r2SCAN+rVV10 run on PbICl (Pnma) finished: elastic stiffness constant C44 = 25.5 GPa, elastic stiffness constant C55 = 11.9 GPa, elastic stiffness constant C66 = 19.5 GPa
r²SCAN run on Pa2Ru6P (Fm-3m) finished: Pa 6d contribution to N(E_F) in states per eV per Pa atom = 0.17, Pa 5f contribution to N(E_F) in states per eV per Pa atom = 0.30, Ru 4d contribution to N(E_F) in states per eV per Ru atom = 0.48, P 3p contribution to N(E_F) in states per eV per P atom = 0.11
r2SCAN+rVV10 run on C5H12ClN3O2 (P21) finished: electron band mass = 7.50 m0
r²SCAN run on Sc6Se2S (P21/c) finished: elastic stiffness constant C46 = 5.8 GPa
r²SCAN run on Sr2PdAuGa4 (Amm2) finished: CIELAB lightness L* = 75, a* = 9, color parameter b* = -2, C*_ab = 9
r²SCAN run on LaCu2Zn2 (I4/mmm) finished: ε_2^inter(0.5 eV) = 107, ε_2^inter(0.75 eV) = 69, ε_2^inter(1 eV) = 33, ε_2^inter(1.25 eV) = 22, ε_2^inter(1.5 eV) = 15, ε_2^inter(2 eV) = 9.0
r2SCAN+U run on Ce3(BO3)2Cl3 (P63/m) finished: Bader volume averaged over Ce sites = 17.8 Å3, Bader volume averaged over B sites = 1.5 Å3, Bader volume averaged over O sites = 13.3 Å3, Bader volume averaged over Cl sites = 26.3 Å3
r2SCAN+rVV10 run on C12H10Br4 (P-1) finished: conduction-band density-of-states effective mass = 5.7 m0, conduction-band effective DOS at 300 K = 3.4e+20 cm⁻³, gap to the next-higher conduction band = 0.02 eV, hole mass = 3.9 m0, DOS effective mass m*_DOS (holes) = 5.6 m0, effective density of states at the valence band edge at 300 K = 3.3e+20 cm⁻³
r²SCAN run on Zr4Bi3 (I-43d) finished: zirconium electric field gradient (V_zz) = 3.63 ×10²¹ V/m², asymmetry parameter η of the Zr EFG tensor = 0.00, magnitude of e²qQ/h at the Zr site = 15.5 MHz, frequency of the uppermost Zr NQR line = 4.64 MHz, bismuth electric field gradient (V_zz) = 8.31 ×10²¹ V/m², asymmetry parameter η of the Bi EFG tensor = 0.00
r²SCAN run on V3Mo2Pd (P4/mmm) finished: largest sphere-integrated spin magnetic moment = 0.91 μB
r2SCAN+rVV10 run on C24H32CdN4O14S2 (P-1) finished: elastic stiffness constant C45 = -3.7 GPa, elastic stiffness constant C46 = 10.6 GPa, elastic stiffness constant C56 = -7.8 GPa
r2SCAN+U run on Cs2UOI5 (I4mm) finished: energy offset ΔE to the next same-spin valence band = 0.00 eV
r2SCAN+U shifted to the HSE06 gap run on V2OF5 (P1) finished: photon energy hν at the 1 per micron onset of direct absorption = 2.94 eV, theoretical offset of the absorption onset above the band gap = 0.03 eV, photon energy hν at the 10 per micron onset of direct absorption = 3.34 eV, direct-transition absorption coefficient α(589 nm) = 0.00 per μm, limiting efficiency of a 0.5-micrometre-thick solar cell based on the direct absorption spectrum = 5.2 %
r²SCAN run on Sr2Pt4Zn3Si (P-4m2) finished: ε_2^inter(3 eV) = 8.7, ε_2^inter(5 eV) = 4.6
r2SCAN+U run on Ca2PuO5 (C2/c) finished: NN Pu–O separation = 1.98 Å, NN Ca–O separation = 2.27 Å
r²SCAN run on Zr10MnSb5 (I422) finished: electronic density of states N(E_F) with SO coupling = 0.68 per eV per atom
r2SCAN+U run on Ba3Fe2TiO9 (P63mc) finished: energy offset ΔE to the next same-spin valence band = 0.05 eV
r²SCAN run on Rb2Ti(IO3)6 (R-3) finished: number of electrons in occupied 4p states per Rb atom = 6.0, DOS-weighted average of E − E_VBM over occupied Rb 4p states = -8.10 eV, number of electrons in occupied 3d states per Ti atom = 1.9, DOS-weighted average of E − E_VBM over occupied Ti 3d states = -3.55 eV, number of electrons in occupied 5p states per I atom = 2.2, DOS-weighted average of E − E_VBM over occupied I 5p states = -5.01 eV
r2SCAN+U run on T′-phase Nd2CuO4 finished: copper electric field gradient (V_zz) = -5.86 ×10²¹ V/m², asymmetry parameter η of the Cu EFG tensor = 0.00, magnitude of e²qQ/h at the Cu site = 31.2 MHz, frequency of the uppermost Cu NQR line = 15.6 MHz
r²SCAN run on Ac4RhO7 (C2/m) finished: Rh magnetic moment = 0.60 μB
r2SCAN+rVV10 shifted to the HSE06 gap run on PaF5 (I4/m) finished: refractive index extrapolated to infinite wavelength = 1.58, clamped-ion dielectric permittivity ε(∞) = 2.48, n at 589 nm = 1.59, long-wavelength refractive-index anisotropy = 0.094, birefringence at a wavelength of 589 nm = 0.098, V-number = 65
HSE06 run on NiGa2O4 (Cm) finished: theoretical minimum direct band gap = 3.10 eV [measured: NiGa2O4 (alloy, Fd-3m): band gap = 3.8 eV (film, spectroscopic ellipsometry)]
r²SCAN run on LaSc2Mg (P4mm) finished: energy width ΔE of the hyperbolic window = 0.00 eV, mean imaginary dielectric constant ε₂ due to interband transitions at wavelengths of 800 to 2500 nm = 44
r²SCAN run on Ca5Au6Zn (Immm) finished: g(E_F) = 0.52 per eV per atom